Computed values

* GaAl3P2As2 (space group Pmm2), at 4.5 GPa: r2SCAN calculated Eg^dir 1.690 eV
* Pb4GeS4Se (space group R3m), in the unit cell of Pb4SnS4Se: LDA calculated Eg^dir 0.236 eV
* ordered Hf0.25Zr0.5Ti0.25O2 (space group I-42m): GW (G0W0@r2SCAN) calculated Eg^dir 5.652 eV
* TlY2CsSe4 (space group P-6m2), uniaxial strain ∥ [0001]: +1%, transverse dimensions constant: optB88-vdW calculated Eg^dir 2.246 eV
* B1 zinc oxide, uniaxial strain ∥ [001]: +1%, transverse dimensions constant: AM05 calculated Eg^dir 2.186 eV [experiment: unstrained ZnO (P63mc): band gap 3.37 eV (300 K)]
* ordered Ga0.625Sc0.375N (space group P3m1), in the unit cell of Ga5Al3N8: HSE06 calculated Eg^dir 4.287 eV
* ZnN6 (space group P2_1/c): DD-r2SCANH calculated Eg^dir 7.014 eV
* NaSe (space group R3m): M06-2X calculated Eg^dir 3.701 eV
* Na2RbP (space group Fm-3m): TPSS calculated Eg^dir 1.085 eV
* orthorhombic tridymite (silica) (space group C222_1), (001) plane strained biaxially by +1%: HSE06 calculated Eg^dir 7.350 eV [experiment: unstrained SiO2 (P42/mnm): optical gap 8.75 eV (single crystal, 290 K, optical absorption threshold)]
* ordered GaP0.8Sb0.2 (space group Imm2), (100)-plane biaxial strain: +1%, cell clamped out of plane: DD-r2SCANH calculated Eg^dir 1.382 eV
* B1 magnesium selenide, (001) plane strained biaxially by -1%: QSGW calculated Eg^dir 4.638 eV [experiment: unstrained MgSe (zinc blende, F-43m): band gap 4.05 eV (300 K)]
* ordered Mg0.5Cd0.5Se0.5S0.5 (space group P1): rMS-RPBEl calculated Eg^dir 1.847 eV
* Ba4PBiO (space group I4mm): PBEsol calculated Eg^dir 0.470 eV
* AlScCu2Se4 (space group I-42m): GW (G0W0@HSE06) calculated Eg^dir 2.549 eV
* Ag2CdSnSTe3 (space group Cm), -3% uniaxial strain along [010]: r2SCANh calculated Eg^dir 0.698 eV
* indium monoxide (InO) (space group I4/mmm): optB88-vdW calculated Eg^dir 0.202 eV
* Hg3Zn3Se5Te (space group P3m1): HSE06 calculated Eg^dir 0.597 eV, orientationally averaged effective hole mass (harmonic average) 0.196 mₑ
* BaB2TiO6 (space group R-3), in the unit cell of BaB2HfO6: LMBJ calculated Eg^dir 3.270 eV
* calcium titanate-type magnesium aluminate: DD-RSH-CAM calculated Eg^dir 9.291 eV
* Zn2BePbS4 (space group P3m1): r2SCAN calculated Eg^dir 1.395 eV
* ordered Cd0.75Zn0.25S0.75Se0.25 (space group R3m): LDA calculated Eg^dir 0.930 eV
* ZrSn4S4Se6 (space group P3m1): HSE06+D3(BJ) calculated Eg^dir 1.757 eV
* ordered In0.2Al0.8P0.2As0.8 (space group R3m), -0.75% uniaxial strain parallel to [0001]: HSE06 calculated Eg^dir 1.934 eV
* In4GaAs5 (space group Imm2), on the lattice of In4GaP5: HISS calculated Eg^dir 1.473 eV [experiment: In0.8Ga0.2As (alloy, zinc blende, F-43m): band gap 0.52 eV (film, 300 K, photoluminescence)]
* AgCuHgGeS4 (space group I-4): B3PW91 calculated Eg^dir 1.384 eV
* Sr4CdHgAs4 (space group Cm), +1% biaxial strain in the (001) plane: DD-RSH-CAM+SOC calculated Eg^dir 0.858 eV
* AlB2N3 (space group P6_3mc), (0001)-plane biaxial strain: -1.5%, cell clamped out of plane: DD-RSH-CAM calculated Eg^dir 7.346 eV
* Al2Ga3InN6 (space group Pmm2): HSE12 calculated Eg^dir 3.069 eV
* Hf3SiO8 (space group I-42m), in the unit cell of Hf3GeO8: GLLB-SC calculated Eg^dir 7.676 eV
* Mo2W2Se7S (space group Cm), -0.5% uniaxial strain along [001]: HSE06+D3(BJ) calculated Eg^dir 1.544 eV
* CaO2 (space group Cmcm): rVV10 calculated Eg^dir 2.853 eV